First-principles data

At the DFT (PBE) level, PdNi [P-6m2] (-0.75% biaxial strain in the (10-10) plane) shows a c-axis lattice parameter of 4.197 angstrom, a crystallographic density D$_x$ of 10.29 g/cm³, a mean nearest-neighbour distance of 2.613 angstrom, a shortest center-to-vertex distance in the Ni coordination polyhedron of 2.613 angstrom, a longest Ni bond length in the first coordination shell of 2.718 angstrom and a lattice strain perpendicular to the (10$\bar{1}$0) planes of 0.853 %. According to r2SCAN0, wurtzite CdTe [P6$_3$mc] (uniaxially strained by +0.5% along [1$\bar{1}$00]) has a calculated electronic band gap of 2.60 eV. Experiment gives CdTe (P63mc) a band gap of 1.47 eV (film, UV-Vis absorption). At the PBE+D3(BJ) level, In$_2$PI [P3m1] (-0.8% biaxial strain parallel to (0001)) shows a unit cell dimension a of 4.059 angstrom, a c-axis lattice parameter of 23.86 angstrom, a crystallographic density D$_x$ of 5.672 g/cm³, a mean nearest-neighbour distance of 2.854 angstrom, a shortest center-to-vertex distance in the I coordination polyhedron of 3.063 angstrom and a longest I bond length in the first coordination shell of 3.168 angstrom. At the r2SCAN meta-GGA level, AuCu$_5$Sn$_6$ [P$\bar{3}$m1] (at 8 gigapascals) shows a unit cell dimension a of 4.075 angstrom, a c-axis lattice parameter of 14.96 angstrom, a crystallographic density D$_x$ of 9.466 g/cm³, a mean nearest-neighbour distance of 2.551 angstrom, a shortest center-to-vertex distance in the Sn coordination polyhedron of 2.631 angstrom and a longest Sn bond length in the first coordination shell of 2.763 angstrom. According to DFT (PBE), β-LiAlH$_4$ (uniaxially strained by -1% along [001]) has a reciprocal of the direction-averaged inverse hole effective mass of 1.063 m_0. At the DFT (PBE) level, Sc$_2$AlGaO$_6$ [R3] ((0001)-plane biaxial strain: +3.6%, cell clamped out of plane) shows a reciprocal of the direction-averaged inverse hole effective mass of 0.943 m_0, a ΔE vs. the undeformed cell of 36.86 meV/atom and a ⟨σ$_∥$⟩ (tension positive) of 14.88 GPa. According to rev-vdW-DF2, a 2D sheet of SnGeSeTe (uniaxial strain of +1.6% parallel to the shortest primitive vector) (remark: doubtful) has a VBM depth below vacuum of 4.12 eV. According to GW (G0W0 from PBE), tetragonal PtS (+1% biaxial strain parallel to (001)) has a calculated lowest direct band-gap energy E$_{dir}$ of 1.201 eV. In experiments on unstrained PtS (tetragonal, B17, P42/mmc), the optical gap is 0.8 eV (polycrystal). At the DFT (PBE) level, TiTaNbC$_3$ [P$\bar{3}$m1] (P$\bar{3}$m1 atomic arrangement with 33% mixed pairs) (remark: doubtful: it includes the strain energy of another functional's geometry) shows a ΔE$_f$ of -0.75 eV per atom. At the DFT (PBEsol) level, gamma-TiAl [P4/mmm] (+2% uniaxial strain along [100]) shows a c-axis lattice parameter of 4.004 angstrom, a crystallographic density D$_x$ of 3.902 g/cm³, a mean nearest-neighbour distance of 2.790 angstrom, a shortest center-to-vertex distance in the Al coordination polyhedron of 2.790 angstrom, a longest Al bond length in the first coordination shell of 2.852 angstrom and an average transverse strain of -0.572 %. Experimentally, TiAl (tetragonal P4/mmm) has a = 2.826, c = 4.074 Å (phase in multiphase Dy-doped Ti-Al alloy, XRD Rietveld refinement). Experimentally, unstrained TiAl (γ, P4/mmm) has a density of 3.83 g/cm³. At the r2SCAN meta-GGA level, KLaHf2O6 [Amm2] shows a calculated lowest direct band-gap energy E$_{dir}$ of 4.393 eV. According to DFT (PBE), Zn$_2$SiO$_4$ phase II (uniaxially strained by +3.6% along [001]) (remark: doubtful) has a reciprocal of the direction-averaged inverse hole effective mass of 2.586 m_0. At the PBEsol+SOC level, Sn$_5$Ge$_2$Si$_3$ [R3m] shows a calculated electronic band gap of 0.00 eV. At the HSE06@PBE level, Ba2HfZrO6 [P4/mmm] (-0.5% uniaxial strain along [110]) shows a calculated electronic band gap of 5.16 eV. According to DFT-LDA, GaAl$_2$P$_3$ [C222] (-3% biaxial strain parallel to (010)) has a reciprocal of the direction-averaged inverse hole effective mass of 0.286 m_0. At the revPBE+D3(BJ) level, Hg$_4$Te$_3$Se [P$\bar{4}$3m] shows an atomic volume of 33.5 Å³/atom. At the SevenNet-l3i5 (machine-learned potential) level, Ag$_2$TaNbO$_6$ [R$\bar{3}$] shows a G$_H$ of 60.23 GPa, an aggregate Young's modulus Y (VRH) of 161.3 GPa, an elastic constant C$_{11}$ of 254.9 GPa, an elastic constant C$_{12}$ of 113.7 GPa, an elastic constant C$_{13}$ of 133.0 GPa and an elastic constant C$_{33}$ of 237.9 GPa. According to DFT (PBEsol), W$_2$TaGeSi$_5$ [Cm] (remark: doubtful: it includes the strain energy of another functional's geometry) has a ΔE$_f$ of -0.39 eV per atom. At the r2SCAN meta-GGA level, Cr6PSb5 [R32] (remark: doubtful: it includes the strain energy of another functional's geometry) shows a ΔE$_f$ of -0.08 eV per atom. According to DFT (PBE), MgSnSTe [P4/mmm] (at 1.5 gigapascals) has a unit cell dimension a of 4.098 angstrom, a c-axis lattice parameter of 6.035 angstrom, a crystallographic density D$_x$ of 4.959 g/cm³, a mean nearest-neighbour distance of 2.898 angstrom, a shortest center-to-vertex distance in the Mg coordination polyhedron of 2.898 angstrom and a longest Mg bond length in the first coordination shell of 3.017 angstrom. According to DFT (PBE), Ta$_2$O$_5$ [Pmmn] (at 10 gigapascals) (remark: doubtful: it includes the strain energy of another functional's geometry) has a H − H(I4/mmm) of -413.6 meV/atom. At the DFT (PBE) level, KAsF$_6$ [R$\bar{3}$] (remark: doubtful) shows an atomic volume of 17.6 Å³/atom. In experiments on KAsF6 (R-3m), the volume is 14.11 Å³/atom (diffraction). At the r2SCAN meta-GGA level, Cs2PbF6 [Fm-3m] shows a unit cell dimension a of 9.218 angstrom, a crystallographic density D$_x$ of 4.977 g/cm³, a mean nearest-neighbour distance of 2.345 angstrom, a shortest center-to-vertex distance in the Pb coordination polyhedron of 2.081 angstrom and a longest Pb bond length in the first coordination shell of 2.081 angstrom. At the PBE+D3(BJ) level, NbSSe [P$\bar{6}$m2] (uniaxially strained by -1.5% along [0001]) (remark: doubtful) shows a density of states within about 0.4 eV of the Fermi energy of 0.694 states/eV per atom. According to B3LYP, La$_2$ScAlO$_6$ [P$\bar{6}$m2] has a calculated electronic band gap of 5.18 eV. At the PET-MAD-S 1.6 (machine-learned potential) level, MgZnO2 [P-3m1] (+2.4% uniaxial strain along [11-20], other dimensions held) (remark: without LO-TO splitting) shows a maximum zone-center phonon frequency (no LO-TO splitting) of 653 cm⁻¹. According to DFT (PBEsol), SrCa6Cd [P4/mmm] (-0.8% biaxial strain in the (001) plane) has a calculated electronic band gap of 0.00 eV. At the BLYP level, MgHg$_2$ZnO$_4$ [Pmmm] (at 4 gigapascals) shows a density of states within about 0.2 eV of the Fermi energy of 0.130 states/eV per atom. At the DFT (PBE) level, Pt$_3$Pd$_5$Ge$_8$ [Pm] (+1% biaxial strain parallel to (100)) shows a longest Pd bond length in the first coordination shell of 3.060 angstrom and a lattice strain perpendicular to the (100) planes of -1.125 %. At the rigid-ion Morse (force field) level, ScZnAlO$_4$ [R3m] (-1% biaxial strain parallel to (0001)) (remark: without LO-TO splitting) shows a maximum zone-center phonon frequency (no LO-TO splitting) of 806 cm⁻¹. At the PET-MAD-S 1.6 (machine-learned potential) level, TiPt3Si4 [Pm] (+3% biaxial strain in the (001) plane) shows a ΔE vs. the undeformed cell of 16.28 meV/atom and a ⟨σ$_∥$⟩ (tension positive) of 5.321 GPa. According to PET-OMAD-S (machine-learned potential), hexagonal La2O3 [P-3m1] (-1.5% biaxial strain in the (0001) plane) (remark: doubtful: it relaxed to a cell whose proportions differ from the given one's by over 8%) has a ΔE vs. the undeformed cell of 3.861 meV/atom and a ⟨σ$_∥$⟩ (tension positive) of -1.588 GPa.